1. A15 niobium-germanium: r2SCAN ΔHf -0.33 eV atom⁻¹
2. LuAg3Te3 (P-31m): r2SCAN+rVV10 ΔHf -0.57 eV atom⁻¹
3. Bi2Na (Cmcm, orthorhombic), spin-unpolarized: r2SCAN+rVV10 ΔHf -0.19 eV atom⁻¹
4. Be5Cu5Pd2 (P4/nmm, tetragonal): r2SCAN ΔHf -0.23 eV atom⁻¹
5. Ti2Ac2O7 (Cmc2_1, orthorhombic): r2SCAN ΔHf -3.64 eV atom⁻¹
6. CdGa30P30S (R3), no spin: r2SCANh ΔHf -0.55 eV atom⁻¹
7. PbZnBaSb (I4/mmm, tetragonal): r2SCAN+rVV10 ΔHf -0.59 eV atom⁻¹
8. ScAl9N10 (P3m1): r2SCAN ΔHf -1.63 eV atom⁻¹
9. NaRuO2 (C2/m): r2SCAN ΔHf -1.31 eV atom⁻¹
10. Sn5SeS4 (Ama2): r2SCAN ΔHf -0.46 eV atom⁻¹
11. ZnS (P42/mnm): r2SCAN ΔHf -0.93 eV atom⁻¹ [measured: ZnS (F-43m): formation enthalpy -206 kJ/mol (298 K, thermochemical tables)]
12. Ga3Al3O8 (P-1): r2SCAN ΔHf -2.61 eV atom⁻¹
13. LaGaSb2 (C2221): HSE06+D3 ΔHf -0.88 eV atom⁻¹
14. AlIn5S9 (P6_3cm, hexagonal): r2SCAN+rVV10 ΔHf -0.80 eV atom⁻¹
15. BeZrBC (P-3m1, trigonal): r2SCAN ΔHf -0.67 eV atom⁻¹
16. TiInS2 (P6_3/mmc, hexagonal): r2SCAN ΔHf -1.15 eV atom⁻¹
17. ZnCu2Y (P6_3/mmc, hexagonal): r2SCAN ΔHf -0.28 eV atom⁻¹
18. Sn2SbTe (P4/mmm, tetragonal): rev-vdW-DF2 ΔHf -0.14 eV atom⁻¹
19. SnSb4As3 (R3m, rhombohedral): r2SCAN ΔHf 0.00 eV atom⁻¹
20. TaTlO3 (Pm-3m, cubic): r2SCANh ΔHf -2.38 eV atom⁻¹
21. WSc2O6 (P4_2/mnm, tetragonal): r2SCAN+U ΔHf -3.20 eV atom⁻¹
22. V3IrO9 (C2/c, monoclinic): r2SCAN+U+rVV10 ΔHf -1.98 eV atom⁻¹
23. In2Y (I4_1/amd, tetragonal): r2SCAN ΔHf -0.56 eV atom⁻¹
24. RhY2 (I4/mmm, tetragonal): r2SCAN ΔHf -0.56 eV atom⁻¹
25. Nb2Be3Si (R-3m): r2SCAN ΔHf -0.48 eV atom⁻¹
26. NaGa4Al7O16 (P63/mmc): r2SCAN ΔHf -2.82 eV atom⁻¹
27. luzonite AlGa3As4 (P-43m, cubic): r2SCAN ΔHf -0.49 eV atom⁻¹
28. dicalcium nitride (R-3m, rhombohedral): vdW-DF3-opt2 ΔHf -0.92 eV atom⁻¹
29. AlGeO3 (P2_1/c, monoclinic): HSE06 ΔHf -2.34 eV atom⁻¹
30. iron mononitride (P6_3mc, hexagonal): r2SCAN ΔHf -0.12 eV atom⁻¹
31. Bi6CaS4 (P-3m1, trigonal): r2SCAN ΔHf -0.59 eV atom⁻¹
32. PtSn3S8 (P2/m): HSE06+D3 ΔHf -0.51 eV atom⁻¹